{"formula": "monoclinic Ni3Pd5Te", "sg": "C2/m", "xc": "GGA-PBEsol", "volume [Å³ per atom]": 14.2}
{"formula": "LaNbSe4", "sg": "P2/c", "xc": "r2SCAN+rVV10", "volume [Å³ per atom]": 26.6}
{"formula": "orthorhombic Li4SnTe4", "sg": "Pnma", "xc": "HSEsol", "volume [Å³ per atom]": 28.3}
{"formula": "trigonal BiPtS3", "sg": "P3", "xc": "r2SCAN+rVV10", "volume [Å³ per atom]": 22.6}
{"formula": "tetragonal MnTe", "sg": "P4/nmm", "xc": "r2SCAN+rVV10", "volume [Å³ per atom]": 28.8, "experiment": "MnTe (P63/mmc): volume 24.89 Å³/atom (diffraction)"}
{"formula": "cubic NbVMn4", "sg": "F-43m", "case": "spin-paired calculation", "xc": "r²SCAN", "volume [Å³ per atom]": 12.2}
{"formula": "BiSc2O5", "sg": "Pc", "xc": "r2SCAN+rVV10", "volume [Å³ per atom]": 12.7}
{"formula": "rhombohedral Ba6Ni3Sc2IrO18", "sg": "R-3m", "xc": "r2SCAN+U", "volume [Å³ per atom]": 13.2}